DFT results

DFT-r2SCAN gives monoclinic As₄Ge₅ [C2/m] a density ρ of 2.94 g cm⁻³, an energy relative to competing phases of 17 meV per atom and a crystal binding energy relative to isolated atoms of 3.47 eV atom⁻¹.

DFT-r2SCAN gives rhombohedral N₂Se₂ZnZr₂ [R3m] a density ρ of 5.94 g cm⁻³, an energy relative to competing phases of 104 meV per atom and a crystal binding energy relative to isolated atoms of 5.41 eV atom⁻¹.

DFT-HSE06 gives Si4ON4H2 [Cmc21] a calculated energy band gap of 6.4 eV.

the study of adsorption in HSE06+D4 (starting from r2SCAN's structures) gives monoclinic Cu₈O₉Pd(110) surface [C2/c] (slab: large) an OH adsorption energy (HSE06+D4) of 0.49 eV.

r2SCAN+rVV10 gives Nb2KrF12 [P-1] a shear elastic modulus of 8 GPa and an elastic modulus (E) of 21 GPa.

DFT-r2SCAN gives orthorhombic Fe₃Ga₃Mn₂ [Pmmm] an average vacancy-set energy of 0.54 eV.

DFT-HSE06 gives monoclinic AgBa₁₁Lu₂₃O₄₈Sr [Pm] a calculated energy band gap of 1.6 eV.

HSE06+D3 predicts that orthorhombic Cd₂HgS₂Se [Cmc2₁] has a calculated energy band gap of 1.4 eV.

DFT-r2SCAN gives Ti2Mo4In [Pnma] a density ρ of 8.59 g cm⁻³, an energy relative to competing phases of 238 meV per atom, a crystal binding energy relative to isolated atoms of 4.85 eV atom⁻¹ and a DOS at EF of 0.95 per eV per atom.

r2SCAN+rVV10 gives cubic Ga₆Mg₄Se₁₃(110) surface [I4̄3m] (remark: may be polar) a surface energy per unit area of 0.5 J/m^2.

RPBE gives tetragonal N₃ScTi₂(110) surface [I4/mmm] (slab: large) a H adsorption energy (RPBE) of 0.34 eV.

DFT-r2SCAN predicts that rhombohedral Sr₃WO₆ (tristrontium tungstate) [R3̄] has a density ρ of 5.63 g cm⁻³, an energy relative to competing phases of 22 meV per atom and a crystal binding energy relative to isolated atoms of 6.00 eV atom⁻¹.

DFT-PBEsol gives Pt2In3Pb [Pn-3m] an E_form of -0.4 eV atom⁻¹.

DFT-r2SCAN gives H in an interstitial position (Hᵢ) in rhombohedral Al₂MgN₂ [R3̄m] a change in cell volume induced by one extra hydrogen atom of 3.9 Å^3 and a change in total magnetic moment of the cell on adding one H atom of 0.00 Bohr magnetons.

r2SCAN+rVV10 predicts that tetragonal Bi₂Pd has a mean atomic volume of 25 A^3/atom. Measurements on it find a volume of 24.46 Å³/atom (diffraction).

a learned potential, on slabs that it relaxed and DFT didn't gives rhombohedral Na₂Si₅Sr₄Zn₅ [R3m] an area-weighted surface energy of the Wulff shape (MLIP-relaxed slabs, no DFT relaxation) of 0.38 J/m^2, a Wulff area fraction of the main facet family from slabs relaxed with a machine-learning potential but not with DFT of 75 %, a Wulff shape flatness (MLIP-relaxed slabs, no DFT relaxation) of 5.56, a Wulff shape elongation (MLIP-relaxed slabs, no DFT relaxation) of 1 and an ECS sphericity from MLFF-relaxed slabs without DFT relaxation of 0.58.

r2SCAN+rVV10 gives rhombohedral Cs₅O₈Y₄ [R3̄m] a bulk modulus B0 of 16 GPa.

r2SCAN+rVV10 gives trigonal AsSb₃Te₂ [P3̄m1] a shear elastic modulus of 24 GPa and an elastic modulus (E) of 58 GPa.

DFT-r2SCAN predicts that YMg3BeB15 [Pm] has a total magnetic moment per atom of 0.0 Bohr magnetons per atom.

DFT-r2SCAN predicts that Sr5O4 [I4/m] has a density ρ of 4.60 g cm⁻³, an energy relative to competing phases of 94 meV per atom and a crystal binding energy relative to isolated atoms of 4.81 eV atom⁻¹.

r2SCAN+U predicts that TiV4O12 [P213] has an E_form of -2.4 eV atom⁻¹.

DFT-r2SCAN predicts that rhombohedral AlF₁₅Rh₂Y₂(101̄10) surface [R3̄c] has a ΔE_ads(CO) with the XC functional of this run of -2.31 eV and a CO bond length after adsorption of 1.132 Å.

r2SCAN+U+rVV10 gives TiGe6NbMoF24 [P-1] (remark: the magnetic order is undecided) a total magnetic moment per atom of 0.1 Bohr magnetons per atom.

r2SCANh gives triclinic AuO₂₄Sn₇Sr₈ [P1̄] a mean atomic volume of 13 A^3/atom.

DFT-r2SCAN predicts that the (110) surface of Mg2ZnBeSe4 [I-4] has a surface energy per unit area of 0.5 J/m^2.

DFT-r2SCAN gives trigonal Pt₈Ru [P3̄1m] an E_form of 0.0 eV atom⁻¹.

DFT-HSE06 gives TaVSiO7 [P213] a calculated energy band gap of 4.5 eV.

DFT-r2SCAN predicts that monoclinic Ag₁₂BrF₇₁V₁₂ [Pm] has an E_form of -2.5 eV atom⁻¹.

DFT-r2SCAN gives tetragonal Ir₃Ni₂Pt₃(104) surface [P4/mmm] (slab: large) a r²SCAN adsorption energy of H₂O of -0.60 eV, a r²SCAN adsorption energy of NH₃ of -1.23 eV and an E_ads(H₂O) − E_ads(NH₃) (r2SCAN) of 0.62 eV.

HSEsol predicts that triclinic Cd₂InMg₆Se₉ [P1] has a calculated electronic band gap Eg with SOC included of 1.39 eV, a density ρ of 4.16 g cm⁻³ and an energy relative to competing phases of 69 meV per atom.

DFT-r2SCAN gives half-Heusler AuPbSc(111) surface (remark: may be polar) a surface energy per unit area of 1.1 J/m^2.

r2SCAN+rVV10 gives orthorhombic Cs₃O₄Ta [Pmmn] a calculated energy band gap of 4.3 eV.